When Zn<sub>3</sub>La<sub>3</sub>Si<sub>2</sub>Ge (space group R32) is calculated with DFT-PBEsol, the mean atomic volume is 22.0 Å³ per atom.
When Hf3Nb5Ru4 (space group I4/mmm) (+2% uniaxial strain along [001]) is calculated with SevenNet-l3i5 (machine-learned potential), the mean atomic volume is 17.8 Å³ per atom.
We ran optB88-vdW on hcp hafnium (-1% biaxial strain in the (10-10) plane) and found that its mean atomic volume is 21.8 Å³ per atom. As measured, unstrained Hf (P63/mmc) has a volume of 22.38 Å³/atom (diffraction).
When intermetallic HfNb<sub>2</sub>Au (space group P4/mmm) is calculated with DFT (LDA), the mean atomic volume is 17.7 Å³ per atom.
We ran DFT-r2SCAN on In2Al5Sb4As3 (space group R3m) (at 3 GPa) and found that its mean atomic volume is 26.9 Å³ per atom.
We ran DFT-PBEsol on MgBe<sub>3</sub>S<sub>3</sub>Se (space group P3m1) and found that its mean atomic volume is 16.9 Å³ per atom.
We ran PET-OMat-S+D3(BJ) (machine-learned potential) on FeGa3 (space group P42/mnm) and found that its mean atomic volume is 15.6 Å³ per atom. Experimentally, FeGa3 (P42/mnm) has a volume of 16.07 Å³/atom (diffraction).
We ran MACE-MPA-0+D3(BJ) (machine-learned potential) on InBiLaS<sub>4</sub>Cl (space group Cm) and found that its mean atomic volume is 22.8 Å³ per atom.
When AlGa<sub>2</sub>BP<sub>4</sub> (space group Amm2) is calculated with DFT-HSE06, the mean atomic volume is 18.1 Å³ per atom.
We ran DFT-PBEsol on Cu<sub>2</sub>CsCl<sub>2</sub>I (space group P2<sub>1</sub>/m) and found that its mean atomic volume is 27.7 Å³ per atom.
We ran PET-OMAD-S (machine-learned potential) on CuAu-ordered CuInS<sub>2</sub> (space group P-4m2) and found that its mean atomic volume is 20.8 Å³ per atom. In experiments on CuInS2 (I-42d), the volume is 21.04 Å³/atom (diffraction).
We ran DFT-PBEsol on intermetallic Sc<sub>3</sub>Pd<sub>2</sub>Zn (space group P4/mmm) and found that its mean atomic volume is 17.6 Å³ per atom.
We ran GFN1-xTB (tight binding) on InGa<sub>2</sub>P<sub>3</sub> (indium gallium phosphide) (space group I-4m2) and found that its mean atomic volume is 23.4 Å³ per atom.
We ran DFT-PBEsol on RbC (rubidium carbide) (space group P-62m) and found that its mean atomic volume is 26.5 Å³ per atom.
We ran DFT-r2SCAN on intermetallic SrZrAu<sub>2</sub> (space group P4/mmm) and found that its mean atomic volume is 23.5 Å³ per atom.
When CuAsS (space group P-3m1) (-0.8% biaxial strain in the (10-10) plane) is calculated with r2SCAN+SOC, the mean atomic volume is 19.1 Å³ per atom. Measurements on unstrained CuAsS (Pnma) find a volume of 19.35 Å³/atom (298 K, diffraction).
We ran DFT-PBEsol on MgBe<sub>3</sub>Se<sub>4</sub> (magnesium beryllium selenide) (space group P-43m) and found that its mean atomic volume is 19.1 Å³ per atom.
We ran N12 on Zn3V2O8 (space group Cmce) and found that its mean atomic volume is 11.0 Å³ per atom.
We ran OFR2 on Sc<sub>4</sub>O (scandium oxide) (space group Pm-3m) and found that its mean atomic volume is 18.6 Å³ per atom.
We ran HISS on MgHg3ZnTe5 (space group R3m) (at 1.5 GPa) and found that its mean atomic volume is 32.1 Å³ per atom.
We ran SevenNet-0 (machine-learned potential) on HfNbN2 (space group P-3m1) and found that its mean atomic volume is 11.3 Å³ per atom.
When Ba2Sn3O8 (space group C2/m) (-0.75% biaxial strain in the (001) plane) is calculated with rigid-ion Morse (force field), the mean atomic volume is 16.2 Å³ per atom.
We ran DFT-r2SCAN on BaSr<sub>2</sub>Pb<sub>3</sub>Se<sub>6</sub> (barium strontium lead selenide) (space group C2/m) and found that its mean atomic volume is 31.3 Å³ per atom.
We ran HSE12s on FeCd2Ag (space group P4/mmm) (remark: doubtful) and found that its mean atomic volume is 18.8 Å³ per atom.
When InAl<sub>5</sub>As<sub>3</sub>Bi<sub>3</sub> (space group P3m1) is calculated with DFT-r2SCAN, the mean atomic volume is 28.3 Å³ per atom.
We ran DFT (LDA) on TaRuN (tantalum ruthenium nitride) (space group P4/nmm) and found that its mean atomic volume is 11.5 Å³ per atom.
We ran DFT-HSE06 on Tl<sub>2</sub>MgSiS<sub>4</sub> (space group I-42m) and found that its mean atomic volume is 24.5 Å³ per atom.
We ran MS-PBEl on NiSnF<sub>6</sub> (nickel tin fluoride) (space group R-3) and found that its mean atomic volume is 14.2 Å³ per atom. In the lab, NiSnF6 (R-3) shows a volume of 13.18 Å³/atom (diffraction).
When GaBNP (space group P3m1) is calculated with rev-vdW-DF2, the mean atomic volume is 11.9 Å³ per atom.
We ran DFT (LDA) on GeTiO<sub>4</sub> (space group Cmmm) and found that its mean atomic volume is 9.7 Å³ per atom.
We ran DFT-PBEsol on Cs<sub>2</sub>H<sub>2</sub>FCl<sub>3</sub> (space group Fmm2) (+2.4% uniaxial strain along [100]) and found that its mean atomic volume is 27.6 Å³ per atom.
When RbIF<sub>2</sub> (space group P6<sub>3</sub>/mmc) is calculated with vdW-DF3-opt1, the mean atomic volume is 27.7 Å³ per atom.